crystal, space group, system, method, volume per atom [A^3/atom], experiment
orthorhombic CoLa2Sn4, Amm2, -, r2SCAN, 26.6, -
rhombohedral Ac2CoNiO6, R-3, -, r2SCAN, 11.9, -
trigonal HgLi2Se2, P3m1, -, r2SCAN+rVV10, 21.0, -
orthorhombic Br2HfI, Amm2, -, HSEsol, 36.3, -
orthorhombic LiO4PdV, Imma, -, r2SCAN+U, 12.7, -
orthorhombic Bi5K2Na13, Immm, -, r2SCAN+rVV10, 28.2, -
tetragonal NaSbSr, P4/nmm, -, r2SCAN, 32.3, -
Th2Co15Al2, R-3m, -, r2SCAN, 13.2, -
orthorhombic Be2Os4Si3, Cmmm, -, r2SCAN, 11.8, -
tetragonal Cu6NbSe8V, P-42m, -, r2SCAN, 22.2, -
hexagonal F3RbSn, P6_3mc, -, PBEsol, 28.1, "F3RbSn (P21/c): volume = 20.64 Å³/atom (296 K, diffraction)"
rhombohedral CaLiNi4, R-3m, spin polarization neglected, r2SCAN, 13.5, -
rhombohedral F6LiRu, R-3, -, r2SCAN, 12.3, -
tetragonal O6SrTa2, P4/mmm, -, HSE06, 13.6, O6SrTa2 (Pnma): volume = 13.12 Å³/atom (diffraction)
rhombohedral Na2O6SiTe, R3, -, r2SCAN, 11.4, -
triclinic Ge4SnTe5, P1, -, r2SCAN+rVV10, 28.3, -